Simulation summary

Formula & Space group & System & Functional & Remark & Result & expt. \\
\hline
VK$_{3}$S$_{2}$Se$_{2}$ & Cmm2, no. 35 & - & RS-DDH & - & calculated bandgap 5.05 eV & - \\
Sn$_{2}$HgPbSe$_{4}$ & C2/m, no. 12 & - & DFT-PBEsol & - & mean bond length between the Hg site and its 6 nearest neighbours 2.921 Å & - \\
Pd$_{5}$NiHf$_{3}$Mg$_{3}$ & Cmm2, no. 35 & - & DFT-PBEsol & without LO-TO splitting & ω$_{max}$(Γ) 268 1/cm & - \\
VBaF$_{6}$ & R-3m, no. 166 & - & r2SCAN-L & doubtful & average electron effective mass 8.22 m0 & - \\
CaAl$_{2}$S$_{4}$ (calcium thioaluminate) & P-42m, no. 111 & - & DFT-PBEsol & - & V/N 24.5 Å3/atom & - \\
Fe$_{2}$O$_{3}$ (ferric oxide) & R-3c, no. 167 & - & DFT-PBEsol & - & total magnetic moment per atom 0.40 Bohr magnetons per atom & saturation moment per atom = 0.002 μB (α (hematite), in a saturating field, along perpendicular to [111], weak ferromagnetic moment of canted antiferromagnet) \\
zinc blende aluminum arsenide & F-43m, no. 216 & (110)-plane biaxial strain: +0.75% & DFT-PBEsol & - & frequency of the lowest Γ-point optical mode (negative values denote imaginary frequencies) 348.4 1/cm; average lattice thermal conductivity at 300 K 70.94 W/m·K; average lattice thermal conductivity of the isotopically pure crystal at 300 K 70.94 W/m·K & unstrained AlAs (F-43m): thermal conductivity = 91 W/(m K) (300 K, handbook value) \\
FeCaSrBaO$_{5}$ & Imm2, no. 44 & 8 GPa & DFT-PBEsol & doubtful & total magnetic moment per atom 0.25 Bohr magnetons per atom & - \\
V$_{3}$WSi$_{3}$Ge & Pm, no. 6 & - & DFT (r2SCAN) & - & mean density of states in a window of roughly ±0.2 eV centred on E$_{F}$ 0.573 states/eV per atom & - \\
MgSiAsP & I2$_{1}$2$_{1}$2$_{1}$, no. 24 & - & MACE-MPA-0 (machine-learned potential) & - & bulk modulus B$_{0}$ 76 GPa & - \\
CsKH2I4 & I422 & at 1.5 GPa & DFT (LDA) & - & V/N 32.1 Å3/atom & - \\
Ga4AlBN6 & R3 & at 2 GPa & DFT (r2SCAN) & without LO-TO splitting & ω$_{max}$(Γ) 811 1/cm & - \\
Ru$_{2}$RhTa & I-4m2, no. 119 & with the lattice vectors of TaRhCu$_{2}$ & hybrid DFT (HSE06) & - & mean density of states in a window of roughly ±0.2 eV centred on E$_{F}$ 0.655 states/eV per atom; average electron speed at the Fermi level 5.718 10⁵ m/s & - \\
SnMg$_{3}$O & Pm-3m, no. 221 & with the lattice vectors of Mg$_{3}$GeO & DFT-PBEsol & without LO-TO splitting & ω$_{max}$(Γ) 423 1/cm & - \\
GaZn$_{3}$Zr$_{2}$ & Pmm2, no. 25 & - & SevenNet-0 (machine-learned potential) & without LO-TO splitting & ω$_{max}$(Γ) 228 1/cm & - \\
antiperovskite SnCa$_{3}$O & Pm-3m, no. 221 & uniaxial strain ∥ [111]: -4.5%, transverse dimensions constant & GAM & without LO-TO splitting & ω$_{max}$(Γ) 295 1/cm & - \\
Cr$_{4}$TaTi & F-43m, no. 216 & (110)-plane biaxial strain: +2% & DFT (r2SCAN) & without LO-TO splitting & ω$_{max}$(Γ) 403 1/cm & - \\
WVGeSi3 & Amm2 & - & DFT (r2SCAN) & - & E$_{form}$ -0.25 eV/atom & - \\
Zn$_{3}$Cd$_{2}$O$_{5}$ & Cm, no. 8 & uniaxially strained by +1.2% along [100] & hybrid DFT (HSE06) & - & calculated bandgap 1.63 eV & Cd0.4Zn0.6O (alloy, wurtzite, P63mc): optical gap = 2.95 eV (direct, electrodeposited polycrystalline film, optical transmission) \\
CrMoW$_{2}$ & Fm-3m, no. 225 & - & hybrid DFT (HSE06) & doubtful: it includes the strain energy of another functional's geometry & E$_{form}$ 0.30 eV/atom & - \\
SrPb3O4 & I4mm & - & DFT-PBEsol & doubtful: it relaxed to a cell whose proportions differ from the given one's by over 8% & E$_{form}$ -1.48 eV/atom & - \\
AlInScN$_{3}$ & P3m1, no. 156 & - & TPSS & - & V/N 10.9 Å3/atom & - \\
La2AlInO6 & R-3 & - & DFT-PBEsol & without LO-TO splitting & ω$_{max}$(Γ) 686 1/cm & - \\
Mo$_{3}$NbZr$_{2}$ & R-3m, no. 166 & - & DFT (LDA) & - & E$_{form}$ -0.10 eV/atom & - \\